Computed values

formula & space group & system & theory & remark & result & measured \\
\hline
CsRbSnClI$_{5}$ & Imm2, no. 44 & - & AM05 & - & formation energy per atom -1.1 eV per atom & - \\
Cs2SiCl5F & I4mm & - & DFT-LDA & doubtful & harmonic mean of the directional hole effective masses 1.448 m_e & - \\
CuPt-ordered InGaAs2 & R3m & (11-20) surface, 4.2 Å film & DFT (PBEsol) & - & ionisation energy 5.3 eV & - \\
Pd2AuInSn & P3m1 & Fe substituting for Pd (next to 3 Au, 2 In, 3 Pd and 3 Sn), 1 in 12 & r2SCAN meta-GGA & - & cell parameter a 4.453 Å; c 5.598 Å; ⟨d⟩ from the doped site to its 11 NNs 2.792 Å; change in cell volume per atom -0.489 % & - \\
PtNiGeSi & Pmn2$_{1}$, no. 31 & - & SevenNet-0 (machine-learned potential) & - & Hill shear modulus 26.84 GPa; isotropic Young's modulus in the Voigt–Reuss–Hill (VRH) scheme 75.71 GPa & - \\
TaNi$_{3}$ & Pmmn, no. 59 & (100) surface, 8.5 Å film & DFT (PBEsol) & doubtful: it includes the strain energy of another functional's geometry & surface energy γ 2.8 J m⁻² & - \\
zincblende ZnTe & - & (110) surface, 12.7 Å film & HSE06@PBE & - & ionisation energy 5.6 eV & ionisation energy = 5.76 eV ((110) face) \\
Ge$_{5}$STe$_{4}$ & Cm, no. 8 & (010) surface, 6.1 Å film & DFT-LDA & - & electron affinity χ 4.4 eV & - \\
Mg$_{3}$FeF$_{8}$ & Cmmm, no. 65 & neutral F-site vacancy (VF) (site 3 of 3), 24-atom cell & PW91 & - & total spin magnetic moment of the cell 7 μ_B; largest on-site spin moment 3.488 μ_B & - \\
InGaAlAs3 & P3m1 & (11-20) surface, 6.2 Å film & DFT (PBE) & - & surface energy γ 0.6 J m⁻² & - \\
CuAu-ordered Ga2PAs & P-4m2 & - & SevenNet-0 (machine-learned potential) & - & B$_{0}$ 68 GPa & - \\
Mo$_{4}$S$_{3}$Se$_{5}$ & Pm, no. 6 & - & PET-OMat-S (machine-learned potential) & doubtful: it includes the strain energy of another functional's geometry & formation energy per atom -0.7 eV per atom & - \\